Computed values

LAK predicts that LiSrP [P-6m2] has a volume of 23 Å^3/atom.

DFT-r2SCAN gives GaNbO4 [#30] a volume of 11 Å^3/atom. As measured, GaNbO4 (C2) has a volume of 12.59 Å³/atom (diffraction).

r²SCAN+rVV10 predicts that Na4SnSe4 [P-42m] has a volume of 31 Å^3/atom.

r²SCAN+U predicts that K2NiVBr6 [#14] has a volume of 27 Å^3/atom.

r²SCAN+rVV10 gives Tl2GeTe5 [#140] (spin-restricted) a volume of 32 Å^3/atom.

DFT-r2SCAN gives LaRh6In4 [#187] a volume of 19 Å^3/atom.

DFT-PBE predicts that AgNbSe2 [P63/mmc] has a volume of 22 Å^3/atom.

r²SCAN+rVV10 predicts that TaNS [#156] has a volume of 16 Å^3/atom.

r²SCAN+rVV10 predicts that CsTiBr3 [#194] has a volume of 31 Å^3/atom. As measured, CsTiBr3 (P63/mmc) has a volume of 32.27 Å³/atom (diffraction).

r²SCAN+rVV10 predicts that GdTh2OsSb2 [#194] has a volume of 29 Å^3/atom.

DFT-r2SCAN predicts that Cu5Ni2O7 [P-1] has a volume of 10 Å^3/atom.

DFT-r2SCAN gives Na2AgZnF6 [#14] a volume of 13 Å^3/atom.